PET-OMAD-S (machine-learned potential) run on tetragonal La2Sb (I4/mmm, No. 139), +0.8% isotropic strain within the (001) plane finished: mean atomic volume = 32.0 Å^3/atom; vs lab value: unstrained La2Sb (I4/mmm): volume = 32.32 Å³/atom (diffraction)
PW91 run on In2Al3P3As2 (R3m) finished: calculated minimum direct band gap = 1.440 eV
MACE-MPA-0 (machine-learned potential) run on orthorhombic K2OsCl3Br3 (Fmm2, No. 42) finished: heat of formation = -1.17 eV atom⁻¹
DFT (PBEsol) run on trigonal Hf2TiO6 (P-3m1, No. 164) finished: harmonic average of the effective mass of holes over crystal directions = 0.695 m0
DFT (PBEsol) run on monoclinic VWSi4 (C2/m, No. 12) finished: density of states within about 0.2 eV of the Fermi energy = 0.327 states/eV per atom
HSEsol run on monoclinic ordered Ta0.25Nb0.75P (C2, No. 5), +3% isotropic strain within the (001) plane finished: calculated band gap = 0.00 eV
DFT (PBEsol) run on rhombohedral ordered ZnS0.8Se0.2 (R3m, No. 160), -0.5% strain applied along the [1-100] axis finished: average electron effective mass = 0.16 m0
LAK run on α-MoSi2 (I4/mmm), at 12 GPa finished: density of states within about 0.2 eV of the Fermi energy = 0.064 states/eV per atom
PET-OMat-S (machine-learned potential) run on CdHgSe2 (P3m1), +1.5% uniaxial strain along [1-100] finished: mean atomic volume = 30.5 Å^3/atom
MACE-MPA-0+D3(BJ) (machine-learned potential) run on trigonal InGaSSe (P3m1, No. 156), -2.4% isotropic strain within the (0001) plane finished: mean atomic volume = 25.0 Å^3/atom
revPBE run on TaSnSe4, two-dimensional crystal, biaxial strain ε_∥ = +1.2% finished: density of states within about 0.2 eV of the Fermi energy = 0.276 states/eV per atom
DFT (PBE) run on tetragonal Al3PAs2 (I-4m2, No. 119) finished: second-order elastic constant C13 = 52.77 GPa, second-order elastic constant C33 = 110.1 GPa, second-order elastic constant C44 = 53.96 GPa, ν_H = 0.256, Vickers hardness predicted by an empirical model = 6.366 GPa, polycrystalline P-wave velocity = 6.326 km/s
DFT-LDA run on tetragonal CsZn2Al2 (I4/mmm, No. 139) (remark: doubtful) finished: c lattice constant = 10.92 Å
LDA+U run on rutile nickel fluoride finished: mean atomic volume = 10.5 Å^3/atom; vs lab value: volume = 11.11 Å³/atom (diffraction)
DFT-LDA run on monoclinic CrTaTe4 (P2/m, No. 10) finished: magnetic moment per atom = 0.39 Bohr magnetons per atom
revPBE run on monoclinic Y3Sc4N7 (Cm, No. 8) finished: calculated minimum direct band gap = 0.762 eV
MACE-MPA-0+D3(BJ) (machine-learned potential) run on Hf3TiS8, sheet finished: softest optical mode frequency at q = 0 (negative if unstable) = 33.86 cm^-1
DFT (PBE) run on rhombohedral GeScInS4 (R3m, No. 160) (remark: doubtful: the gap is so narrow that the bands may be inverted) finished: harmonic average of the effective mass of holes over crystal directions = 0.720 m0
rev-vdW-DF2 run on trigonal CdSiAsCl (P3m1, No. 156) finished: mean atomic volume = 25.6 Å^3/atom
DFT (PBEsol) run on rhombohedral ordered Mg0.4Zn0.6Se (R3m, No. 160), in the Mg2Zn3S5 lattice finished: avg. NN distance r_NN = 2.357 Å, mean distance between the selenium site and the 4 closest atoms = 2.371 Å
DFT (PBEsol) run on tetragonal Zn5S2Se2Te (I-4m2, No. 119) finished: Hill-averaged shear modulus G_H = 29.02 GPa, Young's modulus (Voigt–Reuss–Hill average) = 75.99 GPa, second-order elastic constant C11 = 114.7 GPa, second-order elastic constant C12 = 32.35 GPa, second-order elastic constant C13 = 54.04 GPa
r²SCAN+D3(BJ)-ATM run on trigonal B2NP (P3m1, No. 156) finished: mean atomic volume = 10.7 Å^3/atom
HSE06@PBE run on monoclinic SbB3O6 (C2, No. 5) finished: calculated band gap = 5.24 eV
SevenNet-0 (machine-learned potential) run on rhombohedral Sb2OSeTe (R3m, No. 160) (remark: doubtful: it includes the strain energy of another functional's geometry) finished: heat of formation = -0.36 eV atom⁻¹